Computed values

Sc3SeS in P2/m, No. 10 / LDA / ΔEf -1.58 eV atom⁻¹
antifluorite dicalcium silicide / PET-OMat-S (machine-learned potential) / ΔEf -0.44 eV atom⁻¹ [measured: Ca2Si (Pnma): formation enthalpy = -168 kJ/mol (powder, 298 K, Knudsen effusion mass spectrometry and microbalance)]
Al3RhIr2Zr3 in P-62m, No. 189 / PET-MAD-S 1.6 (machine-learned potential) / ΔEf -0.99 eV atom⁻¹
PtBa in R-3m, No. 166 / r2SCAN / ΔEf -0.76 eV atom⁻¹